Calculated properties

A (010)-oriented surface of HfTi2Sb in Cmcm, no. 63 (film thickness 10.0 Å) was studied in DFT (PBEsol), where its surface energy equals 1.8 J/m2. A Zn_Mo center in rocksaline MgMoN2 (1 out of 8) was studied in DFT (PBEsol), where its calculated gap between filled and empty levels equals 0.000 eV. Within PET-MAD-S 1.6 (machine-learned potential), an Ag_Rh center (8-fold site) in Rh3NiZn4 in P4/mmm, no. 123 (1 out of 12) is found to have a substitution energy of 0.2 eV. Within r2SCAN+rVV10, CoPtSe4 in C2/m is found to have a mean spacing of the layers of 5.029 Å. A Mo_Ta center in 1T-tantalum disulphide (1 out of 9) was studied in vdW-DF-cx (remark: doubtful: a reported test of magnetic order or of stability may not show what is said of it), where its density of states within about 0.4 eV of the Fermi level equals 0.357 states/eV per atom. Within SOGGA11, a neutral Ga-on-Sb antisite (site 1 of 4) in Ga2AlSb3 in Pmm2 (24-atom cell, from the pure elements) (remark: doubtful: it includes the strain energy of another functional's geometry) is found to have a formation energy of 1.1 eV. An Au_Pt center (site 2 of 3) in BaPt2P3 in P21/c, no. 14 (1 out of 8) was studied in HSE06 hybrid DFT, where its calculated gap between filled and empty levels equals 0.000 eV. Within HSE06 hybrid DFT, W substituting for Mo in A15 Mo3Ge in Pm-3n (1 in 24) is found to have a substitution energy of 0.4 eV. Co6PdNi in P3m1, no. 156 was studied in DFT (PBEsol), where its magnetic moment equals 1.4 μB/atom. Within DFT (PBEsol), a (110)-oriented surface of Hf2PdAu3 in P4mm, no. 99 (film thickness 4.9 Å) is found to have a work function of 4.6 eV. diyttrium tritelluride (Y2Te3) in Fddd, no. 70 was studied in HSE06 hybrid DFT, where its calculated band gap equals 1.3 eV. Within DFT (PBEsol), Ca3Mg8La in R3m, no. 160 is found to have a density of states within about 0.4 eV of the Fermi level of 0.752 states/eV per atom. Within rev-vdW-DF2, indium zinc sulfide (ZnIn2S4) in Cm, no. 8 is found to have a volume of 23 Å³/atom. Measurements on ZnIn2S4 (R3m) find a volume of 22.90 Å³/atom (diffraction). Within DFT (PBEsol), a V_Si (q = 0) center (next to 4 Mo, 1 Nb and 5 Si) in NbWMo2Si8 in I4/mmm, no. 139 (relative to the pure elements, supercell of 24 atoms) is found to have a formation energy of 3.4 eV. A (100)-oriented surface of Ca2MgRh2 in P4/mbm, no. 127 (film thickness 13.9 Å) was studied in HSE06 hybrid DFT (remark: doubtful: it includes the strain energy of another functional's geometry), where its surface energy equals 1.1 J/m2. A (010)-oriented surface of La5Ag4 in C2/m, no. 12 (film thickness 8.0 Å) was studied in rMS-RPBEl, where its density of states within about 0.2 eV of the Fermi level equals 1.126 states/eV per atom.